Calculated properties

PET-OMat-S (machine-learned potential) predicts that Al₂RhIr (P3m1) has a minimum optical phonon frequency ω_min at the Γ point (imaginary modes negative) of 68.50 cm⁻¹.

DFT-PBE predicts that Cu₂MoTi (P6̄m2) (same cell size and shape as TiTaCu₂) has a near-Fermi-level density of states (DOS, window half-width ≈ 0.2 eV) of 1.128 states/eV per atom.

PET-OMat-S (machine-learned potential) predicts that TiSiC2 (P-4m2) (+1% biaxial strain in the (110) plane) has a V/N of 12 Å^3/atom.

DFT-PBEsol predicts that rock-salt SrSe (Fm-3m) has a unit-cell parameter a of 6.204 angstrom, a mass per unit volume of 4.634 g/cm³, an average nearest-neighbour interatomic distance of 3.102 angstrom, a d_min(Sr–first shell) of 3.102 angstrom and a distance from Sr to its farthest first-shell neighbor of 3.102 angstrom. Experiment gives it a = 6.236 Å (powder, X-ray diffraction) and a density of 4.54 g/cm³.

DFT-PBE gives ScAlN2 (P4/mmm) a CBM effective mass of 0.24 m_e.

PBE0@PBE gives rock-salt NaF (ε_[110] = -2%, uniaxial) a calculated bandgap of 9.3 eV. Measurements on unstrained NaF (Fm-3m) find a band gap of 11.5 eV (approximate).

DFT-PBEsol predicts that hexagonal ReB2 (P63/mmc) has a V/N of 9 Å^3/atom. Experimentally, it has a volume of 9.08 Å³/atom (diffraction).

DFT-PBE predicts that B1 SrS has a Hill shear modulus of 32.36 GPa, a Hill-averaged Young's modulus of 79.45 GPa, a second-order elastic constant C11 of 108.1 GPa, a second-order elastic constant C12 of 18.84 GPa, a second-order elastic constant C44 of 26.03 GPa and a highest phonon frequency at q = 0 for the cell used in the calculation of 211.1 cm⁻¹.

DFT-PBEsol predicts that 3R-AlCuO₂ (ε_[112̄0] = +0.75%, uniaxial) has a calculated minimum direct energy gap of 2.570 eV.

PW91 gives CaNi2Si2 (I4/mmm) a near-Fermi-level density of states (DOS, window half-width ≈ 0.2 eV) of 0.575 states/eV per atom.

GFN1-xTB (tight binding) gives C (R-3m) (+2.4% biaxial strain in the (0001) plane) a strain-induced change in total energy of 43.02 meV atom⁻¹ and a ⟨σ∥⟩ (tension positive) of 31.49 GPa.

DFT-PBE predicts that hexagonal close-packed Li has a Debye characteristic temperature from elastic data of 346.5 K. Measurements on Li (P63/mmc) find a Debye temperature of 355 K (hcp, calorimetric).